Computed values

PET-MAD-S 1.6 (machine-learned potential) gives C54 titanium disilicide (001) (4.2 Å thick film) a γ$_{surf}$ of 1.93 J/m².

hybrid DFT (HSE06) gives rock-salt potassium chloride (110) (Fm$\bar{3}$m, #225) (6.8 Å thick film) a theoretical minimum direct band gap of 5.264 eV. Measurements on bulk KCl (Fm-3m) find a band gap of 8.5 eV.

PBE+D3(BJ) predicts that the (11-20) surface of CdZnS2 (R3m) (8.0 Å film) has a γ$_{surf}$ of 0.59 J/m².

DFT-PBE gives a (100) surface slab of vanadium dioxide (VO$_{2}$) (approximately 9 Å thick, with Se on the outermost O sites) a net spin moment of 0.36 μB per atom.

DFT-PBEsol predicts that Mo-site W (W$_{Mo}$) in NbMoN$_{2}$ (P$\bar{3}$m1, #164) (1 out of 8) has a substitution energy E$_{sub}$ of 0.45 eV.

AM05 gives a neutral Mg vacancy (site 2 of 4) in CdMg4S5 (Cm) (30-atom cell) a M$_{tot}$ per cell of 1.949 Bohr magnetons and a largest on-site spin moment of 0.432 Bohr magnetons.

r2SCAN+rVV10 gives a (100) surface slab of LaNi$_{2}$Si$_{2}$ (roughly 8 angstroms thick, using the ordered phase's crystallographic axes, outermost lanthanum atoms replaced by calcium) (remark: doubtful) a density of states within about 0.2 eV of the Fermi energy of 0.503 states/eV per atom.

PBE+D3(BJ) gives an isolated sheet of GeSSe (P2$_{1}$/m, #11) (1 monolayer) an E$_{form}$ of -0.18 eV/atom.

DFT-PBE predicts that ZrN (P63/mmc) has a density of states within about 0.2 eV of the Fermi energy of 0.275 states/eV per atom.

optB88-vdW predicts that Mg2Hg2Se2TeS (Pm) has a cell volume per atom of 29.0 Å3/atom.

DFT (r2SCAN) gives In$_{4}$GaAlN$_{6}$ (010) (Cm, #8) (5.1 Å thick film) a CBM depth below vacuum of 4.38 eV.

DFT-PBEsol gives HfZrN$_{2}$O (Cm, #8) an E$_{form}$ of -2.30 eV/atom.

WC gives the (110) surface of 3C-SiC (F-43m) (6.2 Å film, hydrogen-capped) (remark: doubtful: it includes the strain energy of another functional's geometry) a surface energy γ relative to the bulk crystal and gas-phase H$_{2}$ of -0.036 J/m².

PET-MAD-S 1.6 (machine-learned potential) gives Al$_{2}$B$_{2}$N$_{3}$P (Cm, #8) a cell volume per atom of 11.1 Å3/atom.

DFT-PBEsol gives S-site I (I$_{S}$) in a sheet of HfSSe (dopant: I, 8.33%) a theoretical widest gap in the density of states around E$_{F}$ of 0.633 eV and a theoretical occupied-unoccupied gap of 0.000 eV.

PET-OMAD-S (machine-learned potential) gives In8TeSeS6 (Cm) (remark: doubtful: it relaxed to a cell whose proportions differ from the given one's by over 8%) a cell volume per atom of 24.7 Å3/atom.

r2SCAN+rVV10 gives MgZnO$_{2}$ (11$\bar{2}$0) (P3m1, #156) (9.9 Å thick film) a CBM depth below vacuum of 3.50 eV.

PBE+D3(BJ) gives an isolated sheet of Zn$_{2}$PBr (P3m1, #156) (1 monolayer) (remark: doubtful) an IP of 4.21 eV.

DFT-PBEsol predicts that the (100) surface of LaRhGe3 (I4mm) (4.4 Å film) has a γ$_{surf}$ of 1.17 J/m².

rev-vdW-DF2 predicts that Pb$_{4}$Te$_{3}$S (Pm$\bar{3}$m, #221) (remark: doubtful: the cell and its end members may not have kept one structure) has a PbS–PbTe mixing energy (Fm$\bar{3}$m endmembers as reference) of 58.86 meV per atom.

DFT (r2SCAN) predicts that neutral interstitial H (H$_{i}$) in MgCd$_{2}$STe$_{2}$ (I$\bar{4}$m2, #119) (30-atom supercell, referenced to the pure elements) (remark: doubtful: it includes the strain energy of another functional's geometry) has a formation energy E$_{f}$ of 1.69 eV.

DFT-PBE gives Be$_{3}$Zn$_{3}$S$_{4}$Se$_{2}$ (Cm, #8) a bulk modulus of 74 GPa.

PET-OMat-S (machine-learned potential) predicts that praseodymium (Pr) (P6$_{3}$/mmc, #194) has a cell volume per atom of 36.8 Å3/atom. When Pr (Fm-3m) is measured, the volume is 34.37 Å³/atom (diffraction).

SevenNet-l3i5 (machine-learned potential) gives Sn$_{3}$PbS$_{4}$ (Pm$\bar{3}$m, #221) a cell volume per atom of 25.4 Å3/atom.

DFT (r2SCAN) predicts that the (001) surface of Cr (Im-3m) (8.5 Å film) (remark: doubtful: it includes the strain energy of another functional's geometry) has a γ$_{surf}$ of 3.91 J/m². In the lab, Cr (Im-3m) shows a mean surface energy of 2.3 J/m² (solid at melting point).

PET-OMAD-S+D3(BJ) (machine-learned potential) gives WMoTe$_{2}$Se$_{2}$ (Pm, #6) a Voigt–Reuss–Hill shear modulus of 46.40 GPa, a polycrystalline Young's modulus (Hill) of 113.8 GPa, a maximum phonon frequency at Γ (simulation cell) of 323.2 cm^-1 and a Poisson's ratio (Hill) of 0.226.

DFT-PBE predicts that Zr$_{2}$NbC$_{2}$N (10$\bar{1}$0) (P$\bar{3}$m1, #164) (11.2 Å thick film) has an electron work function of 3.63 eV.

DFT-PBE predicts that GeSi2O6 (C2/c) has a theoretical energy band gap of 3.34 eV.

vdW-DF-C09 gives a (11$\bar{2}$0) slab of chromium nitride (CrN) (P$\bar{6}$m2, #187) (9.4 Å thick film) a density of states within about 0.2 eV of the Fermi energy of 0.908 states/eV per atom.

DFT-PBE gives MnCoSeTe (P3m1, #156) (remark: doubtful) a shortest nearest-neighbor distance of 2.585 Å.

SCAN predicts that B-tantalum pentoxide (001) (8.0 Å thick film) (remark: doubtful: it includes the strain energy of another functional's geometry) has a γ$_{surf}$ of 1.69 J/m².

RPBE gives a neutral vacant Bi site (Vac$_{Bi}$) in rhombohedral bismuth ferrite (R3c, #161) (40-atom supercell, referenced to the pure elements) (remark: doubtful: it includes the strain energy of another functional's geometry) a formation energy E$_{f}$ of 2.78 eV.